DFT results

| crystal | space group | case | method | remark | result | measured |
|---|---|---|---|---|---|---|
| ZnHg2SSe2 | Cmc21 | - | HSE06 hybrid DFT | - | theoretical smallest valence-to-conduction band gap at the same k-point 0.824 eV | - |
| Sr2Li2HfSe5 | C2/m | (001) plane strained biaxially by -0.5% | BEEF-vdW | doubtful: the cell may not be fully relaxed | theoretical smallest valence-to-conduction band gap at the same k-point 1.104 eV | - |
| Cu4TiSe4 | I-42m | on the lattice of Cu4TiS4 | DFT (PBEsol) | - | theoretical smallest valence-to-conduction band gap at the same k-point 1.473 eV | unstrained Cu4TiSe4 (cubic, sulvanite-related 2x2x2 superstructure, F-43c): smallest direct gap = 1.31 eV (powder, diffuse reflectance) |
| AlSbO3 | R3m | - | HSE06 hybrid DFT | - | theoretical smallest valence-to-conduction band gap at the same k-point 4.260 eV | - |
| stannite-type Cu2CdSnTe4 | - | +1.6% strain along [001], no Poisson relaxation | HSE06 hybrid DFT | - | theoretical smallest valence-to-conduction band gap at the same k-point 0.688 eV; E_strain 1.512 meV atom⁻¹; uniaxial stress (tension positive) 0.985 GPa | - |
| CuGa3As2Te2 | P-4m2 | +1% biaxial strain in the (110) plane, other dimensions held | HSE06 hybrid DFT | - | theoretical smallest valence-to-conduction band gap at the same k-point 0.817 eV | - |
| Al5P2AsSb2 | R3m | - | HSE06 hybrid DFT | - | theoretical smallest valence-to-conduction band gap at the same k-point 1.224 eV | - |
| cesium tribromide | R-3m | - | HSE06 hybrid DFT | - | theoretical smallest valence-to-conduction band gap at the same k-point 3.467 eV | - |
| InGeSbSe4 | R3m | +2.25% shear strain between [11-20] and [0001] | HSE06 hybrid DFT | - | theoretical smallest valence-to-conduction band gap at the same k-point 0.259 eV | - |
| BeHgGeSe4 | I-4 | - | PBEsol+D3(BJ) | - | theoretical smallest valence-to-conduction band gap at the same k-point 0.798 eV | - |
| Cd3HgSTe3 | Pm | at 1.5 GPa | r2SCANh | - | theoretical smallest valence-to-conduction band gap at the same k-point 1.090 eV | - |
| MgZnHfTiN4 | P2/m | (001) plane strained biaxially by -1.2% | HSE06 hybrid DFT | - | theoretical smallest valence-to-conduction band gap at the same k-point 1.836 eV | - |